LaPdZn (Pnma) (+1% uniaxial strain along [001]) was studied in r²SCAN+SOC, where its D(E) averaged from about 0.4 eV below to about 0.4 eV above E_F equals 0.621 states/eV per atom.

TaNb2Mo8 intermetallic (#12) (under biaxial strain of -1% in the (001) plane) was studied in r²SCAN, where its D(E) averaged from about 0.4 eV below to about 0.4 eV above E_F equals 0.487 states/eV per atom, its strain energy equals 3.316 meV atom⁻¹ and its ⟨σ_∥⟩ (tension positive) equals -3.346 GPa.

Ni6Ag2Sn4BiSb (#1) was studied in r²SCAN, where its D(E) averaged from about 0.4 eV below to about 0.4 eV above E_F equals 0.458 states/eV per atom.

Within PBEsol, Mn2N (Pbcn) (no spin) is found to have a D(E) averaged from about 0.4 eV below to about 0.4 eV above E_F of 1.305 states/eV per atom.

In experiments on MnRh (tetragonal CuAu (L1_0) type, P4/mmm), the ordered moment is 2.3 μB (for Mn, 77 K, neutron diffraction). B2 MnRh (uud state) was studied in EV93, where its D(E) averaged from about 0.4 eV below to about 0.4 eV above E_F equals 0.926 states/eV per atom, its spin polarisation in the vicinity of the Fermi level equals 13.05 % and its max. atomic spin moment m_s equals 3.600 μ_B.

Ni7PtSn8 intermetallic (#164) was studied in optB88-vdW, where its D(E) averaged from about 0.4 eV below to about 0.4 eV above E_F equals 0.460 states/eV per atom.

Within r²SCAN, ZrNbFe3Co (R3m) (remark: doubtful) is found to have a D(E) averaged from about 0.4 eV below to about 0.4 eV above E_F of 0.831 states/eV per atom and a max. atomic spin moment m_s of 2.229 μ_B.

Within SG4, Co6LiZnGa4 intermetallic (#139) (under biaxial strain of +0.5% in the (100) plane) is found to have a D(E) averaged from about 0.4 eV below to about 0.4 eV above E_F of 0.908 states/eV per atom.

Within PBEsol, FeCoNi4 intermetallic (#11) is found to have a D(E) averaged from about 0.4 eV below to about 0.4 eV above E_F of 1.118 states/eV per atom, a spin polarisation in the vicinity of the Fermi level of -51.57 % and a max. atomic spin moment m_s of 2.693 μ_B.

Within SCAN, HfZr2PtTe8 (P2/m) is found to have a D(E) averaged from about 0.4 eV below to about 0.4 eV above E_F of 0.274 states/eV per atom.

HfZr2Mg3 (I4/mmm) was studied in r²SCAN, where its D(E) averaged from about 0.4 eV below to about 0.4 eV above E_F equals 0.660 states/eV per atom.

Ti4GaC3 (P63/mmc) was studied in BEEF-vdW, where its D(E) averaged from about 0.4 eV below to about 0.4 eV above E_F equals 0.273 states/eV per atom.

Within PBEsol, CoFe7B4 (cobalt iron boride) (#38) (under 9 GPa pressure) is found to have a D(E) averaged from about 0.4 eV below to about 0.4 eV above E_F of 0.890 states/eV per atom, a spin polarisation in the vicinity of the Fermi level of -4.32 % and a max. atomic spin moment m_s of 1.745 μ_B.

Within LDA, Nb2RuIrO8 (niobium ruthenium iridium oxide) (#44) (under biaxial strain of +1% in the (001) plane) is found to have a D(E) averaged from about 0.4 eV below to about 0.4 eV above E_F of 0.347 states/eV per atom, a spin polarisation in the vicinity of the Fermi level of -7.92 %, a max. atomic spin moment m_s of 0.302 μ_B, a strain energy of 2.714 meV atom⁻¹ and a ⟨σ_∥⟩ (tension positive) of 4.124 GPa.

Hf3Co2Pt2Si5 (Pmm2) was studied in PBEsol, where its D(E) averaged from about 0.4 eV below to about 0.4 eV above E_F equals 0.497 states/eV per atom.

Ag5Co2S4Br (#44) was studied in PBEsol, where its D(E) averaged from about 0.4 eV below to about 0.4 eV above E_F equals 0.535 states/eV per atom and its max. atomic spin moment m_s equals 1.382 μ_B.

Within LAK, Sn7Pb6Si (tin lead silicide) (#160) is found to have a D(E) averaged from about 0.4 eV below to about 0.4 eV above E_F of 0.170 states/eV per atom.

Within rev-vdW-DF2, HfSnSe2Te2 (#156) (cell parameters taken from HfTiSe2Te2) is found to have a D(E) averaged from about 0.4 eV below to about 0.4 eV above E_F of 0.396 states/eV per atom.

Within N12, Ti2TaMo5 intermetallic (#131) is found to have a D(E) averaged from about 0.4 eV below to about 0.4 eV above E_F of 1.067 states/eV per atom.

Within LDA, NbSi (niobium silicide) (#65) is found to have a D(E) averaged from about 0.4 eV below to about 0.4 eV above E_F of 0.533 states/eV per atom.

Zr4Ir4Si3Ge (#6) was studied in TM, where its D(E) averaged from about 0.4 eV below to about 0.4 eV above E_F equals 0.535 states/eV per atom.

Within HSE06, Fe2S3N (C2/m) (C2/m order with 0% unlike pairs) is found to have a D(E) averaged from about 0.4 eV below to about 0.4 eV above E_F of 0.081 states/eV per atom, a spin polarisation in the vicinity of the Fermi level of 0.26 % and a max. atomic spin moment m_s of 1.780 μ_B.

Experiment gives Mn0.50Zn0.50 (alloy, β1, CsCl type, Pm-3m) an ordered moment of 3.4 μB (for Mn, canted, total Mn moment, neutron diffraction). Within WC, MnZn intermetallic (#123) (ferromagnetic alignment) is found to have a D(E) averaged from about 0.4 eV below to about 0.4 eV above E_F of 0.767 states/eV per atom, a spin polarisation in the vicinity of the Fermi level of -32.22 % and a max. atomic spin moment m_s of 2.769 μ_B.

ScBN2 (P-6m2) (on the lattice of AlBN2) was studied in LDA, where its D(E) averaged from about 0.4 eV below to about 0.4 eV above E_F equals 0.567 states/eV per atom.

Within PBEsol, TaPt6Pb intermetallic (#38) (under biaxial strain of +0.5% in the (100) plane) is found to have a D(E) averaged from about 0.4 eV below to about 0.4 eV above E_F of 0.526 states/eV per atom, a strain energy of 0.619 meV atom⁻¹ and a ⟨σ_∥⟩ (tension positive) of 1.220 GPa.

NbMo3S2Se6 (#187) was studied in LDA, where its D(E) averaged from about 0.4 eV below to about 0.4 eV above E_F equals 0.200 states/eV per atom.

RuWMoO8 (ruthenium tungsten molybdenum oxide) (#8) (+1.5% biaxial strain in (100), no Poisson relaxation) was studied in r²SCAN, where its D(E) averaged from about 0.4 eV below to about 0.4 eV above E_F equals 0.210 states/eV per atom.

Ag2InSeS2 (#9) (under biaxial strain of +3% in the (001) plane) was studied in PBEsol (remark: doubtful: the average over energy may be far from the value at the Fermi level itself, and can even change the other way), where its D(E) averaged from about 0.4 eV below to about 0.4 eV above E_F equals 0.465 states/eV per atom.

Measurements on unstrained FeWO4 (P2/c) find an ordered moment of 4.75 μB (for Fe, 30 K, neutron powder diffraction). Within r²SCAN, ferberite (FeWO4) (under biaxial strain of +2.25% in the (001) plane) is found to have a D(E) averaged from about 0.4 eV below to about 0.4 eV above E_F of 0.383 states/eV per atom, a spin polarisation in the vicinity of the Fermi level of -99.45 %, a max. atomic spin moment m_s of 3.697 μ_B, a strain energy of 8.412 meV atom⁻¹ and a ⟨σ_∥⟩ (tension positive) of 5.706 GPa.

Within r²SCAN, FePtNi14 intermetallic (#38) (under biaxial strain of -1.5% in the (100) plane) is found to have a D(E) averaged from about 0.4 eV below to about 0.4 eV above E_F of 1.032 states/eV per atom, a spin polarisation in the vicinity of the Fermi level of -73.34 %, a max. atomic spin moment m_s of 3.169 μ_B, a strain energy of 7.518 meV atom⁻¹ and a ⟨σ_∥⟩ (tension positive) of -7.384 GPa.

RuPd3Ir2Si3 (ruthenium palladium iridium silicide) (#46) was studied in TM, where its D(E) averaged from about 0.4 eV below to about 0.4 eV above E_F equals 0.683 states/eV per atom.

Within rev-vdW-DF2, ZrSnTe10 (Amm2) (at 2 GPa) is found to have a D(E) averaged from about 0.4 eV below to about 0.4 eV above E_F of 0.446 states/eV per atom.